Computed values

[GGA-PBE] Y2ScInN4 (space group R-3m) (remark: without LO-TO splitting): highest Γ-point phonon frequency = 569 cm^-1
[HSE06@PBE] YNaAsBr (space group R3m): calculated E_g^dir = 2.906 eV
[GGA-PBE] AlNO4 (space group I-4), (100) surface, 9.2 Å film: E_vac − E_VBM = 7.33 eV
[GGA-PBE] MoP (space group P-6m2), (11-20) surface, 8.0 Å film (remark: doubtful: it includes the strain energy of another functional's geometry): surface energy per unit area = 2.50 J/m²
[r²SCAN] B2 TiRu (space group Pm-3m): mean atomic volume = 14.5 Å³ per atom; vs measured: volume = 14.47 Å³/atom (diffraction)
[GGA-PBE] Ca4SnPbO8 (space group P2/m): B_0 = 110 GPa
[GGA-PBE] V4TiSi3 (101) (space group I4/mcm), 6.3 Å film: average nearest-neighbour interatomic distance = 2.468 Å, slab thickness between the outermost nuclei = 5.057 Å, minimum nearest-neighbour distance = 2.427 Å
[AM05] stishovite (SiO2) (space group P42/mnm), (100) surface, 14.7 Å film: E_vac − E_CBM = 3.96 eV; vs measured: SiO2 (amorphous): electron affinity = 0.9 eV (300 K, approximate)